GeTe, Se_Te defect in a sheet, x_Se = 6.25% by HISS+SOC → calculated widest band gap in the vicinity of the Fermi level 2.402 eV, calculated HOMO-LUMO gap 2.402 eV
Al2C3V5 [R-3m], Va_V^0 defect (site 3 of 3), 40 atoms per supercell, pure elements as reference by PBEsol → defect formation energy 3.50 eV
gamma′-Fe3NNi by TM → magnetic moment 1.62 Bohr magnetons per atom; vs experiment: saturation moment per atom = 1.43 μB (powder)
PtSeTe [P3m1], (11-20) surface plane, film thickness 5.9 Å by r2SCAN+SOC (remark: doubtful: it includes the strain energy of another functional's geometry) → surface formation energy 0.79 J/m2